1. In2GaAlO6 (#187), +2% equibiaxial strain in (0001): DFT-r2SCAN (remark: without LO-TO splitting) highest zone-center phonon frequency 754 cm⁻¹
2. Co9Cu5 (#156): EAM (force field) bulk modulus 154 GPa
3. nitratine (NaNO3) (#167), at p = 8 GPa: DFT-r2SCAN volume 10.3 Å³ per atom [measured: NaNO3 (R-3c) at ambient pressure: volume = 12.48 Å³/atom (293 K, diffraction)]
4. Fe3Ni2 (#12), +1.2% equibiaxial strain in (100): DFT-PBEsol net magnetic moment 1.76 μB per atom [measured: unstrained Fe0.6Ni0.4 (alloy, Fm-3m): saturation moment per atom = 1.82 μB]
5. SrLaCrO4 (P212121): DFT-r2SCAN net magnetic moment 0.00 μB per atom
6. Ni2PbSb3O8 (#40): PBE+U lattice constant a 6.207 Å, lattice constant b 12.10 Å, lattice constant c 11.79 Å
7. Zr4VN5 (#166): PET-OMat-S (machine-learned potential) elastic constant C44 159.8 GPa, Poisson's ratio (Hill average) 0.272, longitudinal speed of sound in a polycrystal 7.633 km/s, transverse speed of sound in a polycrystal 4.275 km/s, elastic Debye temperature 627.6 K
8. RbW2O6 (#225): PET-OMAD-S (machine-learned potential) (remark: without LO-TO splitting) highest zone-center phonon frequency 912 cm⁻¹
9. ordered CoGe1.75Si0.25 (#5), -1.5% uniaxial deformation along [100]: DFT-PBE longest distance from Si to its first shell of neighbours 2.413 Å, mean transverse strain 0.413 %
10. rutile MgF2 (#136): DFT-r2SCAN static dielectric constant 5.1 [measured: static permittivity = 5.5]
11. PdPtCo2O4 (#12), -2% equibiaxial strain in (010): DFT (LDA) (remark: doubtful) energy relative to the unstrained cell 15.29 meV/atom
12. NiMn (R-3m): DFT-PBEsol (remark: doubtful) formation energy 0.06 eV per atom
13. double perovskite Sr2CuWO6, +3% uniaxial deformation along [100]: AM05 net magnetic moment 0.00 μB per atom
14. rock-salt KH: DFT-r2SCAN mean electronic relative permittivity 2.573, long-wavelength refractive index (mean over directions) 1.604, birefringence (extraordinary less ordinary index) 0.000 [measured: refractive index = 1.453 (at 589 nm, 298 K)]
15. HfO2 (#29), biaxially strained by +2% in the (001) plane, cell otherwise fixed: DFT-PBE hole mass (harmonic mean over directions) 1.998 m_e, energy relative to the unstrained cell 11.66 meV/atom, mean in-plane stress, positive in tension 7.803 GPa
16. ordered Hf0.25Zr0.75O2 (#111): DFT-PBEsol (remark: without LO-TO splitting) highest zone-center phonon frequency 707 cm⁻¹